Computed values

WC gives HfSnSe4 (Cmmm, no. 65) a theoretical Eg of 0.00 eV. optB88-vdW gives HfS2 (hafnium disulfide) (P-3m1, no. 164) (in the unit cell of HfSe2) (remark: without LO-TO splitting) a highest-frequency Γ mode without LO–TO splitting of 298 cm^-1. Measurements on unstrained HfS2 (P-3m1) find a highest zone-centre phonon of 338 cm⁻¹ (Raman at room temperature). DFT (LDA) gives GeSi3 (Cm) (-0.5% uniaxial strain along [100]) a hole effective mass (harmonic mean over directions) of 0.203 mₑ. GFN1-xTB (tight binding) gives Co4GeSi3 (R3, no. 146) (uniaxially strained by +1% along [11-20]) an atomic volume of 11.6 A^3/atom. GFN1-xTB (tight binding) predicts that Sn4SiGe5 (Imm2, no. 44) (remark: without LO-TO splitting) has a highest-frequency Γ mode without LO–TO splitting of 334 cm^-1. rigid-ion Morse (force field) predicts that spinel cobalt chromite ((001) biaxial strain, ε = -1.6%) has an atomic volume of 10.4 A^3/atom. When unstrained CoCr2O4 (Fd-3m) is measured, the volume is 10.34 Å³/atom (diffraction). DFT (LDA) gives TaSiC2 (R3m, no. 160) (remark: doubtful: it includes the strain energy of another functional's geometry) an E_form of 0.10 eV/atom. DFT-PBE gives ZrTi3O8 (P1) (+1% biaxial strain in the (001) plane) (remark: doubtful) a hole effective mass (harmonic mean over directions) of 3.135 mₑ. PET-OMAD-S (machine-learned potential) gives EuGe2-type barium disilicide an atomic volume of 24.6 A^3/atom. In experiments on it, the volume is 25.20 Å³/atom (diffraction). vdW-DF-cx gives CaMgGe (F-43m, no. 216) a compression modulus of 42 GPa. GW (G₀W₀@PBE) predicts that tetragonal PbTiO3 (P4mm) (+3.6% uniaxial strain along [001], other dimensions held) has a theoretical lowest direct band-gap energy E_dir of 4.469 eV. LAK predicts that KCu2PBr (I4mm) (at 2 GPa) has an atomic volume of 21.5 A^3/atom. DFT-r2SCAN predicts that ZnSiN2 (zinc silicon nitride) (R3m, no. 160) (under 10 GPa) has a volume change of -4.630 %. DFT (LDA) gives L12 Pt3Ga (in the unit cell of Pt3Al) a theoretical Eg of 0.00 eV. SCAN gives cubic CsPbBr3 (Pm-3m) a hole effective mass (harmonic mean over directions) of 0.162 mₑ. Experimentally, CsPbBr3 (Pnma) has a hole mass of 0.24 m_e (single crystal, angle-resolved photoelectron spectroscopy). DFT-PBEsol gives ZnGeN2 (zinc germanium nitride) (R3m, no. 160) (in the unit cell of ZnSiN2) an elastic tensor component C44 of 65.04 GPa. DFT-PBEsol predicts that VCoSi2 (P4/mmm, no. 123) has an electronic DOS in a window of about ±0.2 eV centered on the Fermi energy of 0.825 states/eV per atom and a ⟨vF⟩ of 1.987 10⁵ m/s. r²SCAN+D3(BJ) predicts that MgCdZn2O4 (Pm, no. 6) ([100]–[010] shear strain: +3%) has an effective mass of electrons of 0.22 mₑ. PET-OMAD-S (machine-learned potential) gives Ge7C (P3m1, no. 156) a compression modulus of 75 GPa. DFT-r2SCAN predicts that silicon-III (remark: without LO-TO splitting) has a highest-frequency Γ mode without LO–TO splitting of 462 cm^-1. Experimentally, Si (diamond cubic, Fd-3m) has a highest zone-centre phonon of 520 cm⁻¹ (single crystal, micro-Raman). DFT-HSE06 predicts that NbMoN2 (P-3m1) has a theoretical Eg of 0.00 eV. HSE06@PBE predicts that MgHg3Zn2S6 (P3m1, no. 156) (uniaxially strained by -2.25% along [0001]) has a theoretical Eg of 1.29 eV. DFT-PBEsol gives Hf3Zr2Se10 (P-3m1, no. 164) (remark: doubtful: the gap is so narrow that the bands may be crossed or inverted) a theoretical lowest direct band-gap energy E_dir of 0.945 eV. DFT-PBEsol gives FeCoPdNi (Pmmm, no. 47) ([001]–[100] shear strain: +3.6%) an electronic DOS in a window of about ±0.2 eV centered on the Fermi energy of 0.730 states/eV per atom, an electron spin polarization in an energy window around EF of -61.34 %, a maximum site-projected spin moment of 2.847 μ_B, a strain energy per atom of 6.420 meV/atom and a σ_shear of 4.926 GPa.